First-principles data

At the r²SCAN level, Ti$_{2}$Si$_{3}$C$_{5}$ (P3m1) shows a length of lattice vector a of 3.171 Å, a length of lattice vector c of 13.13 Å, a density ρ of 3.486 g/cm^3, an avg. NN distance r$_{NN}$ of 1.917 Å, a minimum first-shell distance around Ti of 1.979 Å and a longest Ti–X distance (X = first-shell neighbor) of 2.092 Å.

At the GGA-PBE level, Rb$_{2}$CoBi$_{2}$ (Cmcm) shows a length of lattice vector a of 7.800 Å, a lattice parameter b of 15.31 Å and a length of lattice vector c of 6.329 Å.

At the GGA-PBEsol level, fergusonite YNbO$_{4}$ (under uniaxial strain of -0.8% in the [100] direction) shows a length of lattice vector a of 6.940 Å, a lattice parameter b of 10.92 Å, a length of lattice vector c of 5.046 Å, a density ρ of 5.644 g/cm^3, an avg. NN distance r$_{NN}$ of 1.952 Å and a minimum first-shell distance around O of 1.854 Å. Experiment gives YNbO4 (C2/c) a = 7.645, b = 10.999, c = 5.317 Å (structure refinement by Weitzel & Schröcke, on the paper's own axes). Experiment gives unstrained YNbO4 (C2/c) a density of 5.52 g/cm³.

According to GGA-PBEsol, ScIn2AlO6 (R3) (+2% uniaxial strain along [1-100]) has a length of lattice vector a of 5.344 Å, a length of lattice vector c of 13.91 Å, a density ρ of 5.836 g/cm^3, an avg. NN distance r$_{NN}$ of 1.987 Å, a minimum first-shell distance around In of 2.109 Å and a longest In–X distance (X = first-shell neighbor) of 2.314 Å.

According to GGA-PBE, FeCo$_{9}$ (P$\bar{6}$m2) (under uniaxial strain of +3% in the [1$\bar{1}$00] direction) has a length of lattice vector a of 2.538 Å, a length of lattice vector c of 20.19 Å, a density ρ of 8.834 g/cm^3, an avg. NN distance r$_{NN}$ of 2.457 Å, a minimum first-shell distance around Co of 2.455 Å and a longest Co–X distance (X = first-shell neighbor) of 2.567 Å.

According to GGA-PBE, Ni$_{3}$Cu$_{3}$Sn$_{2}$ (Pm) (under uniaxial strain of -2% in the [001] direction) has a length of lattice vector a of 5.366 Å, a lattice parameter b of 4.340 Å, a length of lattice vector c of 5.301 Å, a density ρ of 9.212 g/cm^3, an avg. NN distance r$_{NN}$ of 2.567 Å and a minimum first-shell distance around Sn of 2.644 Å.

According to GGA-PBE, Ca$_{2}$Mn$_{3}$Ni$_{9}$As$_{7}$ (P$\bar{6}$) has a length of lattice vector a of 9.492 Å and a length of lattice vector c of 3.836 Å.

According to PBE+D3(BJ), ordered InSe$_{0.5}$S$_{0.5}$ (P$\bar{3}$m1) (+1% isotropic strain within the (0001) plane) has a length of lattice vector a of 3.985 Å, a length of lattice vector c of 16.28 Å, a density ρ of 5.054 g/cm^3, an avg. NN distance r$_{NN}$ of 2.601 Å, a minimum first-shell distance around S of 2.555 Å and a longest S–X distance (X = first-shell neighbor) of 2.555 Å.

According to GGA-PBEsol, ordered Hf$_{0.5}$Zr$_{0.5}$Se$_{2}$ (I$\bar{4}$m2) (under uniaxial strain of -3% in the [001] direction) has a length of lattice vector a of 5.280 Å, a length of lattice vector c of 10.60 Å, a density ρ of 6.586 g/cm^3, an avg. NN distance r$_{NN}$ of 2.628 Å, a minimum first-shell distance around Zr of 2.640 Å and a longest Zr–X distance (X = first-shell neighbor) of 2.645 Å.

According to GGA-PBE, Cr$_{4}$MnBi$_{2}$ (I4/mcm) has a length of lattice vector a of 10.12 Å and a length of lattice vector c of 4.708 Å.

According to GGA-PBE, Ni$_{2}$ZrTiO$_{6}$ (R3) has a length of lattice vector a of 5.218 Å, a length of lattice vector c of 13.85 Å, a density ρ of 5.375 g/cm^3 and an avg. NN distance r$_{NN}$ of 1.981 Å.

At the GGA-PBE level, VNb$_{2}$CN$_{2}$ (C2/m) (8 GPa) shows a length of lattice vector a of 16.04 Å, a lattice parameter b of 3.026 Å, a length of lattice vector c of 5.260 Å, a density ρ of 7.624 g/cm^3, an avg. NN distance r$_{NN}$ of 2.115 Å and a mean distance d$_{avg}$ of the 6 nearest atoms from the V site of 2.111 Å.

At the GGA-PBE level, WVO$_{4}$ (Cmmm) (under uniaxial strain of +1.2% in the [100] direction) shows a length of lattice vector a of 6.724 Å, a lattice parameter b of 6.856 Å, a length of lattice vector c of 2.847 Å, a density ρ of 7.561 g/cm^3, an avg. NN distance r$_{NN}$ of 1.972 Å and a minimum first-shell distance around V of 1.990 Å.

According to GGA-PBE, MnFe$_{2}$CoNi$_{8}$ (P4/mmm) (under uniaxial strain of -4.5% in the [001] direction) has a length of lattice vector a of 3.608 Å, a length of lattice vector c of 10.21 Å, a density ρ of 8.679 g/cm^3, an avg. NN distance r$_{NN}$ of 2.469 Å, a minimum first-shell distance around Fe of 2.462 Å and a longest Fe–X distance (X = first-shell neighbor) of 2.552 Å.

At the PBE+U level, NiFeGaO$_{4}$ (Imma) shows a length of lattice vector a of 5.933 Å, a lattice parameter b of 5.974 Å and a length of lattice vector c of 8.410 Å.

According to GGA-PBEsol, D8m W$_{5}$Si$_{3}$ (under uniaxial strain of +2% in the [001] direction) has a length of lattice vector a of 9.547 Å, a length of lattice vector c of 5.037 Å, a density ρ of 14.52 g/cm^3, an avg. NN distance r$_{NN}$ of 2.519 Å, a minimum first-shell distance around W of 2.519 Å and a longest W–X distance (X = first-shell neighbor) of 3.236 Å. Measurements on unstrained W5Si3 (W5Si3-type, D8m, I4/mcm) find a density of 14.56 g/cm³ (X-ray). Measurements on unstrained W5Si3 (tetragonal, I4/mcm) find a = 9.56 Å.